{"formula": "In₅P₄As", "sg": "I4̄m2", "case": "-0.75% biaxial strain in the (001) plane", "xc": "PBE", "strain normal to the (001) plane [%]": 0.786}
{"formula": "Li₂O (lithium oxide)", "sg": "Fm3̄m", "case": "+2.4% biaxial strain in the (001) plane", "xc": "SevenNet-l3i5 (machine-learned potential)", "remark": "without LO-TO splitting", "highest zone-center phonon [cm-1]": 502, "experiment": "unstrained Li2O (antifluorite, Fm-3m): highest zone-centre phonon = 520 cm⁻¹ (powder, Raman spectroscopy)"}
{"formula": "PbTiO3", "sg": "Amm2", "case": "-2% biaxial strain in the (100) plane", "xc": "PBEsol", "theoretical smallest direct gap [eV]": 2.330}
{"formula": "Rh2P", "sg": "Fm-3m", "case": "on the lattice of Rh2As", "xc": "MS2", "density of states within about 0.2 eV of the Fermi level [states/eV per atom]": 0.350, "mean Fermi velocity [10⁵ m/s]": 8.051}
{"formula": "ZnAg₂Ge", "sg": "Fm3̄m", "xc": "SevenNet-l3i5 (machine-learned potential)", "volume [Å³/atom]": 17.8}
{"formula": "YLuTa₂O₈", "sg": "P2", "case": "-1.2% biaxial strain in the (010) plane", "xc": "r2SCAN", "volume [Å³/atom]": 12.0}
{"formula": "HfSn₃Se₈", "case": "two-dimensional crystal, +1% biaxial strain in its plane", "xc": "PBEsol", "ionization potential [eV]": 5.93}
{"formula": "Ga₃As₂Sb", "sg": "F222", "case": "Imm2 order", "xc": "optB88-vdW", "remark": "doubtful: it includes the strain energy of another functional's geometry", "energy relative to the I-4m2 order [meV/atom]": -0.007}
{"formula": "AgNi₂Al", "sg": "F4̄3m", "case": "at 6 GPa", "xc": "EAM (force field)", "volume [Å³/atom]": 13.4}
{"formula": "HgMgS₂", "sg": "P3m1", "xc": "PBE", "remark": "doubtful", "static dielectric constant": 12.7}
{"formula": "AuBiNb₂O₆", "sg": "Pmm2", "xc": "PBE", "theoretical smallest direct gap [eV]": 0.866}
{"formula": "InGa2As3", "sg": "I-4m2", "case": "-1.2% biaxial strain in the (001) plane", "xc": "PBE", "energy relative to the unstrained cell [meV/atom]": 2.369, "mean in-plane stress, positive in tension [GPa]": -1.162}
{"formula": "Al₅P₃As₂", "sg": "R3m", "case": "on the lattice of Ga5P3As2", "xc": "r2SCAN", "theoretical smallest direct gap [eV]": 2.612}
{"formula": "WMoS₂Se₂", "sg": "P6̄m2", "case": "+2% uniaxial strain along [1-100]", "xc": "PBE+D3(BJ)", "volume [Å³/atom]": 18.8}
{"formula": "rocksalt vanadium carbide", "sg": "Fm3̄m", "xc": "PBE", "formation energy [eV/atom]": -0.46, "experiment": "formation enthalpy = -100.83 kJ/mol, or -0.52254 eV/atom (298 K)"}
{"formula": "AlIn₃NSb₃", "sg": "R3m", "case": "+1.2% biaxial strain in the (0001) plane", "xc": "PET-MAD-S 1.6 (machine-learned potential)", "energy relative to the unstrained cell [meV/atom]": 2.556, "mean in-plane stress, positive in tension [GPa]": 1.227}
{"formula": "Mg₆As₂BiSb", "sg": "Ama2", "xc": "r2SCAN", "remark": "doubtful: it includes the strain energy of another functional's geometry", "formation energy [eV/atom]": -0.54}
{"formula": "Mg₂ScTa", "sg": "Pmm2", "case": "+2.4% biaxial strain in the (001) plane", "xc": "PBEsol", "longest distance from Sc to its first shell of neighbours [Å]": 3.215, "strain normal to the (001) plane [%]": -1.971}
{"formula": "LuYAu2Bi4", "sg": "P4mm", "xc": "MACE-MPA-0 (machine-learned potential)", "remark": "without LO-TO splitting", "highest zone-center phonon [cm-1]": 118}
{"formula": "KAlTi₂O₆", "sg": "Amm2", "case": "on the lattice of KAlZr2O6", "xc": "LDA", "theoretical band gap [eV]": 2.77}
{"formula": "cubic sodium selenoantimonate", "case": "+2.4% biaxial strain in the (001) plane, other dimensions held", "xc": "PBE", "remark": "doubtful", "mean electronic relative permittivity": 5.738, "long-wavelength refractive index (mean over directions)": 2.395}
{"formula": "MgCuO₂", "sg": "Pm", "xc": "PBE", "density of states within about 0.4 eV of the Fermi level [states/eV per atom]": 0.631, "spin polarisation near the Fermi level [%]": -40.83, "largest spin moment on one atom [μB]": 0.585}
{"formula": "ScPbPBr₂", "sg": "P6̄m2", "case": "at 4.5 GPa", "xc": "r2SCAN+rVV10", "lattice constant a [Å]": 4.126, "lattice constant c [Å]": 10.42, "density [g/cm³]": 4.788, "mean distance to the nearest neighbour [Å]": 2.766, "shortest distance from P to its first shell of neighbours [Å]": 2.382, "longest distance from P to its first shell of neighbours [Å]": 2.382}
{"formula": "Mg₂CdZnO₄", "sg": "C2", "xc": "MACE-MPA-0 (machine-learned potential)", "volume [Å³/atom]": 10.8}